Nb in Fddd, +1.5% biaxial strain in the (010) plane; MGGAC; mean density of states in a window of roughly ±0.2 eV centred on EF: 1.051 states/eV per atom; ⟨vF⟩: 5.661 10⁵ m/s
Sr2MgMoO6 in I4/m; HSE; formation enthalpy: -2.67 eV atom⁻¹
AlInGa2N2As2 in Pm, +4.5% biaxial strain in the (001) plane; r²SCAN; V/N: 18.3 Å³/atom
Ag1 C1 N1 S1 in P2₁/m, #11; DD-r2SCANH; theoretical VBM–CBM gap: 4.07 eV [experiment: Ag1 C1 N1 S1 (C2/c): band gap 3.4 eV (powder, nanostructure, diffuse reflectance)]
spinel Ni₂GeO₄, biaxial ε∥ = +1%, (001) plane; optB86b-vdW; net magnetic moment μ: 0.57 μ_B/atom
Si3Ge7 in R3m, -2% biaxial strain in the (0001) plane; AM05; total energy per atom referenced to zero strain: 10.52 meV atom⁻¹; half-trace of the in-plane stress tensor (compression negative): -3.918 GPa
Cs1 K1 S1 in R3̄m, #166; DSH; theoretical minimum direct band gap: 4.698 eV
Cu1 Rh1 Te4 in P2/m, #10, uniaxial strain ∥ [100]: -0.8%; r2SCAN+D3(BJ); V/N: 24.6 Å³/atom
Cr8 Nb3 Ta1 in P4̄m2, #115; GGA-PBEsol; formation enthalpy: -0.05 eV atom⁻¹
Cs1 Li2 P1 in R3̄m, #166; r²SCAN; formation enthalpy: -0.66 eV atom⁻¹
Al2SSeTe in Cm; PET-OMat-S+D3(BJ) (machine-learned potential); formation enthalpy: -0.73 eV atom⁻¹
Ga1 Sb1, ε_biax = +3% in the (110) plane, all other strains zero; HSE (remark: doubtful: the result may have an error that comes from the set-up or the analysis); theoretical minimum direct band gap: 0.239 eV; total energy per atom referenced to zero strain: 22.27 meV atom⁻¹; half-trace of the in-plane stress tensor (compression negative): 4.073 GPa [experiment: unstrained Ga1 Sb1 (sphalerite, F-43m): band gap 0.7 eV]